Computed values

crystal; space group; method; result; lab value
orthorhombic Dy₂Se₅; Cmcm, no. 63; r2SCAN+rVV10; "mass per unit volume 7.49 g/cm³; energy relative to competing phases 14 meV/atom; density of states at the Fermi level 0.14 per eV per atom"; -
Pb3Sn; P63/m; anisotropic Eliashberg theory in r2SCAN; anisotropic Migdal–Eliashberg critical temperature Tc calculated with r²SCAN 7.5 K; -
tetragonal Sr₂Nb₅O₉; P4/mmm, no. 123; r2SCAN; cell volume per atom 13.0 Å^3/atom; volume 12.91 Å³/atom (293 K, diffraction)
orthorhombic Be₂SnGeP₄; Pmn2₁, no. 31; HSE06; calculated electronic band gap 1.11 eV; -